First-principles data

W2GeSiO8 [C2/m]
functional: SevenNet-0 (machine-learned potential)
bulk elastic modulus: 221 GPa

InGaAl4N6 (indium gallium aluminum nitride) [Cm]
functional: PET-MAD-S 1.6 (machine-learned potential)
bulk elastic modulus: 191 GPa

ordered Sn0.25Si0.75O2 [C2]
functional: MACE-MPA-0+D3(BJ) (machine-learned potential)
bulk elastic modulus: 13 GPa

alpha-Ge
functional: GGA-PBE
bulk elastic modulus: 60 GPa
experiment: bulk modulus 77 GPa (298 K)

B2 CsAu
functional: DFT-LDA
bulk elastic modulus: 21 GPa

VNbN2 (vanadium niobium nitride) [P-3m1]
functional: DFT-LDA
bulk elastic modulus: 356 GPa

ordered PbS0.25Se0.75 [Pmm2]
functional: vdW-DF-C09
remark: doubtful
bulk elastic modulus: 58 GPa

MoB2 (molybdenum boride) [P63/mmc]
functional: MACE-MPA-0 (machine-learned potential)
bulk elastic modulus: 339 GPa
experiment: MoB2 (R-3m): bulk modulus 299 GPa (powder, synchrotron XRD in a diamond anvil cell)

NbTaCSi [Pmm2]
functional: MACE-MPA-0 (machine-learned potential)
bulk elastic modulus: 155 GPa

NaCl-type LaS
functional: PET-MAD-S 1.6 (machine-learned potential)
bulk elastic modulus: 92 GPa
experiment: bulk modulus 89 GPa

Sc5InN6 (scandium indium nitride) [P4/mmm]
functional: GGA-PBEsol
bulk elastic modulus: 206 GPa

ScNbN2Br2 [P-6m2]
functional: rev-vdW-DF2
bulk elastic modulus: 57 GPa